Cd5FeZr6 [Immm], same cell size and shape as Zr6FeZn5; DFT (PBEsol); electronic density of states near the Fermi level (within about 0.4 eV) 0.651 states/eV per atom
GeO7Sr3Ti [I4mm], same cell size and shape as Sr3TiSnO7; HSE06 hybrid DFT; electron band mass 0.66 m_e
O17Ti9 [P-1], -1% equibiaxial strain in (010); r2SCAN+D3(BJ)-ATM; atomic volume 10.3 Å³ per atom [lab value: unstrained O17Ti9 (P-1): volume 10.53 Å³/atom (diffraction)]
La2LuO6Y [P-3m1]; vdW-DF-C09; calculated energy gap 1.99 eV
O4UY [I41/amd]; LDA+U; maximum site-projected spin moment 1.039 μ_B
quaternary Heusler CoMnRhSn; DFT (PBEsol); stiffness matrix element C12 164.2 GPa; stiffness matrix element C44 107.2 GPa; maximum site-projected spin moment 3.445 μ_B; Poisson's ratio (Hill) 0.330; isotropic aggregate V_P 5.403 km/s; transverse elastic wave velocity in the polycrystal 2.720 km/s
GeNb2P7Ta2 [P1]; DFT (PBEsol); electronic density of states near the Fermi level (within about 0.4 eV) 0.309 states/eV per atom
CdPb5S3Te3 [P3m1]; SevenNet-l3i5 (machine-learned potential); lowest q = 0 optical phonon frequency ν_opt (minus sign if imaginary) -40.40 cm^-1
Re3Sb2V3 [R32]; AM05 (remark: doubtful: it includes the strain energy of another functional's geometry); ΔH_f 0.11 eV atom⁻¹
AlBN2 [P-4m2], +3% equibiaxial strain in (110), other strain components zero; DFT (PBEsol); ε_s 10.7
MnB4 [Immm], +3% shear strain between [001] and [100]; SevenNet-l3i5 (machine-learned potential); strain-induced change in total energy 3.368 meV per atom; shear stress component 4.868 GPa
AgCd2MgTe4 [Ama2], same cell size and shape as MgAgZn2Te4; r2SCAN meta-GGA; electronic density of states near the Fermi level (within about 0.4 eV) 0.402 states/eV per atom
BiF5N2 [Immm], -1.5% equibiaxial strain in (100); evGW0@r2SCAN; calculated E_g^dir 7.271 eV
Cu2NiSn [R3m]; r2SCAN meta-GGA; ΔH_f 0.04 eV atom⁻¹ [lab value: Cu2NiSn (alloy, Fm-3m): formation enthalpy -56.39 kJ/mol (298 K, tin solution drop calorimetry)]
AlCe2Rh3 [R-3m], same cell size and shape as La2Rh3Al; DFT (PBEsol); average distance from each atom to its closest neighbor 2.685 Å; average distance from the Ce site to its 16 nearest neighbors 3.218 Å
Ag3Al4Co6Rh3 [Cm]; r2SCAN meta-GGA; electronic density of states near the Fermi level (within about 0.4 eV) 0.541 states/eV per atom; spin polarization P close to the Fermi level -43.89 %; maximum site-projected spin moment 2.048 μ_B